First-principles data

## Ag2BiScSe4 [P2/m]
r²SCAN + SOC results
r2SCAN gap with the coupling: 0.47 eV

## InPd6SbSr2 [C2/m], Sb-121 Mossbauer data
DFT (r2SCAN) results
isomer shift against InSb (Sb): 1.95 mm/s
quadrupole coupling (Sb): 4.02 mm/s
field gradient Vzz (Sb): -9.16 ×10²¹ V/m²
field gradient's asymmetry (Sb): 0.64

## cuprous mercuric iodide [P-42m]
r²SCAN+rVV10 results
bulk over shear modulus: 2.78
longitudinal sound speed: 2.52 km/s
transverse sound speed: 1.25 km/s
mean sound speed: 1.40 km/s
Debye temperature: 131 K
minimum lattice thermal conductivity: 0.27 W/(m K)

## Al2As2Cs2O9 [P-1]
DFT (r2SCAN) results
shear modulus: 17.8 GPa
Young's modulus: 44.7 GPa
Poisson ratio: 0.25
density: 3.83 g/cm³
hydrostatic bulk modulus: 28.3 GPa
universal anisotropy index: 1.9

## yttrium chromate(VI) [P-1]
hybrid DFT (HSE06) results
calculated least direct gap: 3.35 eV
calculated band gap with spin-orbit coupling: 3.30 eV

## BSe4Y5 [I4/m]
DFT (r2SCAN) results
unscreened plasma energy of free electrons: 3.82 eV
least unscreened plasma energy over polarisations: 3.63 eV
lowest plasmon: 16.60 eV
sunlight absorbed by an opaque piece: 62 %
daylight through a 10 nm film: 62 %
width of hyperbolic range: 0.00 eV

## Au3Ba3P2 [Cmcm]
r²SCAN+rVV10 results
permittivity at 633 nm (ε1): 12
permittivity at 633 nm (ε2): 13

## Cl8Cs3Nb [P63mc]
r²SCAN+rVV10 results
energy above hull: 46 meV/atom
cohesive energy: 3.61 eV/atom
density: 3.32 g/cm³

## LaSc4Ga5 [P4/mmm]
DFT (r2SCAN) results
states at the Fermi level: 0.42 per eV per atom

## Na3CrH7 [Cm]
DFT (r2SCAN) results
nearest neighbours (Cr–H): 1.63 Å
nearest neighbours (Na–H): 2.16 Å

## O3RuTl [R-3]
r²SCAN+rVV10 shifted to the HSE06 gap results
refractive index at 589 nm (across c): 2.57
refractive index at 589 nm (along c): 2.92

## 2H-tantalum(IV) sulfide [P63/mmc]
r²SCAN+rVV10 results
field gradient Vzz (Ta): -17.5 ×10²¹ V/m²
field gradient's asymmetry (Ta): 0.11
quadrupole coupling size (Ta): 1342 MHz
highest NQR line (Ta): 287 MHz
field gradient Vzz (S): -3.59 ×10²¹ V/m²
field gradient's asymmetry (S): 0.01

## Ba3BiO3Cl3 [Pnma]
r²SCAN+rVV10 results
hole mass (along a): 6.9 m_e
hole mass (along b): 22 m_e
hole mass (along c): 39 m_e

## La6Ni3Sn14 [Pmm2]
DFT (r2SCAN) results
volume: 26 Å³/atom

## SbSn2Sr [P4/mmm]
r²SCAN+rVV10 results
colour CIELAB (L*): 91
colour CIELAB (a*): 0.00
colour CIELAB (b*): 2
colour CIELAB (C*): 2

## Br2ClHgK [P21/m]
r²SCAN + SOC results
valence spin splitting: 0.00 meV
valence spin splitting coefficient α: 0.00 eV Å
conduction spin splitting: 0.00 meV
conduction spin splitting coefficient α: 0.00 eV Å

## Mn2Fe4GeSi [P-4m2]
DFT (r2SCAN) results
volume: 12 Å³/atom

## Ca2Ir12P7 [P-3]
DFT (r2SCAN) results
mean interband ε2 from 800 to 2500 nm: 24

## In5Ir2Y4 [P2/m]
DFT (r2SCAN) results
interband ε2 (0.5 eV): 94
interband ε2 (0.75 eV): 57
interband ε2 (1 eV): 40
interband ε2 (1.25 eV): 29
interband ε2 (1.5 eV): 22
interband ε2 (2 eV): 15

## O6Se2V [P4cc]
r²SCAN+U results
mean Bader basin volume (V): 7.3 Å³
mean Bader basin volume (Se): 14.8 Å³
mean Bader basin volume (O): 14.6 Å³

## CoFe6Pd [R-3m]
r²SCAN + SOC results
magnetic anisotropy constant: -0.11 MJ/m³
magnetic anisotropy energy: -0.0093 meV per magnetic atom
spin magnetisation: 2.28 T

## AmBa2O6Ru [Fm-3m]
hybrid DFT (HSE06) results
calculated band gap: 0.1 eV

## Gd3Y13O24 [C2]
DFT (r2SCAN) results
effective density of valence states at 300 K: 3.7e+20 per cm³
distance to the next valence band of its spin: 0.00 eV
distance to the valence top of the other spin: 0.05 eV

## RhIr2 [Immm]
DFT (r2SCAN) results
mean Bader basin volume (Rh): 12.9 Å³
mean Bader basin volume (Ir): 14.6 Å³

## Pt7Y [Fm-3m]
DFT (r2SCAN) results
interband ε2 (0.5 eV): 181
interband ε2 (0.75 eV): 78
interband ε2 (1 eV): 39
interband ε2 (1.25 eV): 27
interband ε2 (1.5 eV): 21
interband ε2 (2 eV): 13

## Nb4ZnC2Sb [P-6m2]
DFT (r2SCAN) results
interband ε2 (3 eV): 19
interband ε2 (5 eV): 12

## C12H12CuN12 [C2/c]
r²SCAN+rVV10 results
mean Bader basin volume (Cu): 12.3 Å³
mean Bader basin volume (C): 9.1 Å³
mean Bader basin volume (N): 13.8 Å³
mean Bader basin volume (H): 5.6 Å³

## K4Hf5O12 [P-3m1]
DFT (r2SCAN) results
r2SCAN gap without the coupling: 3.80 eV

## Ga2Mg3Y [Immm]
DFT (r2SCAN) results
interband ε2 (0.5 eV): 55
interband ε2 (0.75 eV): 40
interband ε2 (1 eV): 34
interband ε2 (1.25 eV): 33
interband ε2 (1.5 eV): 38
interband ε2 (2 eV): 28

## defect chalcopyrite CdIn2Te4 [I-4]
GW (G₀W₀@r²SCAN) results
calculated least direct gap: 1.87 eV
quasiparticle weight at valence top: 0.77
quasiparticle weight at conduction bottom: 0.79
calculated band gap with spin-orbit coupling: 1.60 eV
calculated least direct gap with spin-orbit coupling: 1.60 eV
lab value: smallest direct gap = 1.25 eV, band gap = 1.2 eV (295 K, photocurrent spectroscopy)

## HKSe3 [P-1]
r²SCAN+rVV10 results
energy of formation: -0.4 eV/atom

## RbBa3BiO6 [R-3c]
r²SCAN shifted to the HSE06 gap results
onset of direct absorption at 1 per μm: 3.32 eV
calculated onset above band gap: 0.20 eV
onset of direct absorption at 10 per μm: 3.83 eV
direct absorption at 589 nm: 0.00 per μm
efficiency of an ideal solar cell 0.5 μm thick by direct absorption: 2.3 %